Computed values

Calculations on Ba$_4$Ta$_2$O$_9$ (space group P6$_3$/m, No. 176) with GGA-PBEsol yield a calculated band gap of 4.14 eV.

Calculations on Ag$_2$HgSiSe$_3$Te (space group Cm, No. 8) (+0.75% biaxial strain in the (001) plane) with GGA-PBEsol yield a calculated band gap of 0.00 eV.

With evGW@r2SCAN, we obtain for Ba$_2$GaTaO$_6$ (space group Fm$\bar{3}$m, No. 225) a calculated band gap of 6.28 eV.

Calculations on GaAl2P3 (space group C2221) with GW (G₀W₀@r2SCAN) yield a calculated band gap of 2.38 eV.

With GW (G₀W₀@r2SCAN), we obtain for ordered Zr$_{0.5}$Ti$_{0.25}$Hf$_{0.25}$O$_2$ (space group C222, No. 21) (on the lattice of Zr2TiGeO8) a calculated band gap of 5.14 eV.

With PBEsol+U, we obtain for RbLiZrF$_6$ (space group P312, No. 149) a calculated band gap of 7.19 eV.

With HSE, we obtain for ZrRu$_2$Si (space group Fm$\bar{3}$m, No. 225) (at 1.5 GPa) a calculated band gap of 0.91 eV.

With evGW0@r2SCAN, we obtain for Sc7InO12 (space group Pm) a calculated band gap of 4.82 eV.

With HSE, we obtain for Cs2MgPbSe4 (space group I-42m) a calculated band gap of 2.10 eV.

With HSE, we obtain for ZnCd5Se6 (space group C2) a calculated band gap of 0.89 eV.

Calculations on Pd2B (space group Pnnm) (+2% uniaxial strain along [001]) with HSE yield a calculated band gap of 0.00 eV.

With rMS-RPBEl, we obtain for ordered In$_{0.8}$Al$_{0.2}$P$_{0.2}$Sb$_{0.8}$ (space group R3m, No. 160) a calculated band gap of 0.00 eV.

With HSE, we obtain for BaPdNiGa (space group R3m, No. 160) a calculated band gap of 0.00 eV.

With DFT-LDA, we obtain for Nb$_3$Ru$_2$Cu (space group P4/mmm, No. 123) a calculated band gap of 0.00 eV.

Calculations on Al$_4$SeS$_3$Cl$_4$ (space group P1, No. 1) with HSE06+D3 yield a calculated band gap of 4.93 eV.

Calculations on SrO2 (space group Cmcm) with HSE yield a calculated band gap of 4.41 eV.

Calculations on Ba2Ag2PAs (space group Amm2) with HISS yield a calculated band gap of 0.95 eV.

Calculations on Ag2O3 (space group Fdd2) with PBEsol0 yield a calculated band gap of 2.65 eV.

With HSE, we obtain for Mn$_3$HgS$_2$Se$_2$ (space group R3m, No. 160) (remark: not the ground state) a calculated band gap of 0.81 eV.

With TASK, we obtain for Ti$_3$GeO$_8$ (space group C2/m, No. 12) a calculated band gap of 2.31 eV.

With HSE, we obtain for Hf2N2Se (space group P-3m1) a calculated band gap of 1.42 eV.

Calculations on MgHgBeS3 (space group Imm2) with HSEsol+SOC yield a calculated band gap of 2.58 eV.

Calculations on CoNiP (space group P4/nmm) with PBEsol+DMFT yield a calculated band gap of 0.00 eV.

Calculations on lithium triniobate (space group C2/c, No. 15) with r2SCAN+D3(BJ) yield a calculated band gap of 3.39 eV. In experiments on LiNb3O8 (P21/c), the band gap is 3.76 eV (powder, diffuse reflectance).